MgZn5O6 [P31m] by MACE-MPA-0+D3(BJ) (machine-learned potential) → volume 12.1 Å³ per atom
Pb3HgSeTe3 [No. 38] by PBEsol → volume 31.8 Å³ per atom
HfTiO4 [No. 119] by MACE-MPA-0+D3(BJ) (machine-learned potential) → volume 12.8 Å³ per atom
MgZnSe2 [P63mc], (10-10) surface, 10.6 Å film by SevenNet-l3i5 (machine-learned potential) → surface energy 0.46 J/m²
GeBiSbTe4 [No. 11] by rev-vdW-DF2 → calculated band gap 0.37 eV [lab value: GeBiSbTe4 (trigonal, R-3m): band gap 0.2 eV]
In2Al2P3As [No. 25], neutral In on the Al site (next to 4 P), 32-atom cell by HSE06@PBE → calculated widest gap near the Fermi level 2.053 eV, calculated gap between filled and empty levels 2.053 eV
thortveitite-type In2Ge2O7 [No. 12] by PBE → volume 13.5 Å³ per atom [lab value: volume 12.54 Å³/atom (diffraction)]
Cu3Sn [Pmmn], (100) surface, 8.7 Å film by revPBE → density of states within about 0.2 eV of the Fermi level 0.312 states/eV per atom